| Crystal | Space group | System | Theory | Remark | Result | measured |
|---|---|---|---|---|---|---|
| CaRh2GaSi | P4/nmm | Cu substituting for Ga, 1 in 6 | HSE | - | density of electronic states g(E) within roughly 0.4 eV on either side of the Fermi level 0.262 states/eV per atom | - |
| monoclinic barium diselenite | C2/c | V_O (q = 0) defect (site 1 of 3), 32-atom host supercell | r2SCAN+D3(BJ) | - | average outward displacement of the defect's nearest neighbors -0.329 Å; greatest distance moved by any host atom 0.356 Å | - |
| tetragonal silver chromium manganese selenide (AgCr4MnSe8) | I-4m2 | Sb_Se defect (next to 3 Cr and 1 Mn), 1 out of 16 | HISS | - | net magnetic moment of the simulation cell (spin only) 31.98 μB; maximum spin magnetic moment on a single atom 4.515 μB | - |
| intermetallic MgZrAl | - | film, in (10-10) orientation,, film thickness ~14 Å, plane indexed on the ordered lattice, Si replacing the outermost Al atoms | HISS | - | calculated bandgap energy 0.0 eV | - |
| zincblende indium phosphide | - | - | GGA-PBEsol | - | atomic volume 25 Å³/atom | volume 25.27 Å³/atom (diffraction) |
| orthorhombic barium arsenide (Ba2As) | Pnma | Ge_As defect, 1 out of 8 | GGA-PBEsol | - | ΔE_sub 1.0 eV | - |
| Hf2CoN2 | I4/mmm | (001) surface, 5.8 Å film | r2SCAN+SOC | - | net magnetization 0.2 μ_B/atom | - |
| trigonal lithium thallium gallium fluoride (LiTl2GaF6) | P-3m1 | Ga_Tl (q = 0) defect, relative to the pure elements, supercell of 30 atoms | GGA-PBEsol | - | E_f 0.7 eV | - |
| rhombohedral intermetallic Ni2AuSn4 | R-3m | vanadium-for-Sn substitution (10-fold site), 1 out of 16 | HSE | - | density of electronic states g(E) within roughly 0.4 eV on either side of the Fermi level 0.302 states/eV per atom; spin polarisation near the Fermi level 5.83 %; net magnetic moment of the simulation cell (spin only) 2.697 μB; maximum spin magnetic moment on a single atom 2.382 μB | - |
| tetragonal intermetallic Ti5Ru4Rh(110) surface | P4/mmm | 8.6 Å thick layer | HSE | doubtful: it includes the strain energy of another functional's geometry | surface energy 2.7 J m⁻² | - |
| hexagonal intermetallic Zr6GaBi2 | P-62m | - | GGA-PBEsol | - | K_0 112 GPa | - |
| tetragonal La3O4At | P4/mmm | Ba_La defect (4-fold site), 1 out of 12 | r²SCAN | - | calculated widest band gap in the vicinity of the Fermi level 3.300 eV; calculated energy gap between occupied and unoccupied states 0.000 eV | - |